How well do first-principles methods describe ThAs8O18 (C2/c)?

Volume: experiment: 15.02 Å³/atom (293 K, diffraction) | calculated: r2SCAN 15.34 Å³/atom